Computed values

compound	symmetry	method	volume per atom [Å^3/atom]	lab value
ErPt2 Laves phase	-	B3LYP	19	volume = 18.11 Å³/atom (diffraction)
barium gadolinium indium telluride (Ba2GdInTe5)	Cmc21	PBE+D3	35	volume = 35.32 Å³/atom (153 K, diffraction)
La3CuO2S3	Pnma	PBE0	19	volume = 19.20 Å³/atom (diffraction)
L12 FePt3	-	MACE-MPA-0 (a learned potential that was trained on PBE), at its own relaxed structure and not DFT's	15	volume = 14.42 Å³/atom (diffraction)
Pt-Hg compound PtHg	P4/mmm	HSE06	18	volume = 16.88 Å³/atom (diffraction)
β-GaN	-	PBEsol	11	GaN (P63mc): volume = 11.52 Å³/atom (diffraction)
Ti3AlC2 MAX phase	-	revTPSS	13	-
Sr2CaWO6	P21/c	vdW-DF3-opt2	14	volume = 13.84 Å³/atom (293 K, diffraction)